DFT results

compound & space group & system & method & remark & result & measured \\
\hline
A15 V3Au & Pm-3n & - & PBEsol & without LO-TO splitting & top optical phonon 238 cm-1 & - \\
Zn2STe & P-4m2 & +3.6% biaxial strain in the (001) plane & PBEsol & - & computed band gap 0.95 eV & unstrained ZnS0.5Te0.5 (alloy): band gap = 2.36 eV \\
L12 trinickel silicide & - & uniaxial strain ε = -2.4% along [110] & r2SCAN & - & mean Fermi velocity 1.785 10⁵ m/s; energy relative to the unstrained cell 6.700 meV/atom; uniaxial stress, positive in tension -8.944 GPa & - \\
CsCl-type YAu & - & - & PBE & - & elastic constant C44 33.31 GPa; Drude plasma energy (mean over directions) 5.218 eV; resistivity times mean free path, ρλ (mean over directions) 12.45 10⁻¹⁶ Ω m²; Poisson's ratio (Hill average) 0.341; longitudinal speed of sound in a polycrystal 3.530 km/s; transverse speed of sound in a polycrystal 1.735 km/s & - \\
fluorite-type CoSi2 & Fm-3m & +1.5% uniaxial strain along [001], other dimensions held & r2SCAN & - & density of states within about 0.2 eV of the Fermi level 0.328 states/eV per atom; mean Fermi velocity 7.759 10⁵ m/s; Drude plasma energy (mean over directions) 6.453 eV; Drude plasma energy (in the basal plane) 6.420 eV; Drude plasma energy (along c) 6.521 eV; resistivity times mean free path, ρλ (mean over directions) 9.501 10⁻¹⁶ Ω m² & unstrained CoSi2 (Fm-3m): plasma energy = 5.8 eV (optical) \\
CsCl-type MgAg & - & at p = 15 GPa & EAM (force field) & - & volume 17.0 Å³/atom & MgAg (Pm-3m) at ambient pressure: volume = 16.85 Å³/atom (diffraction) \\
boron nitride & F-43m & (111)-plane biaxial strain: +2% & GW (G₀W₀@PBEsol) & - & computed band gap 5.91 eV & unstrained BN (cubic, F-43m): band gap = 6.17 eV (single crystal, indirect, derived from free exciton emission, cathodoluminescence) \\
hcp cadmium & - & - & PBEsol & - & volume 21.2 Å³/atom & volume = 21.59 Å³/atom (diffraction) \\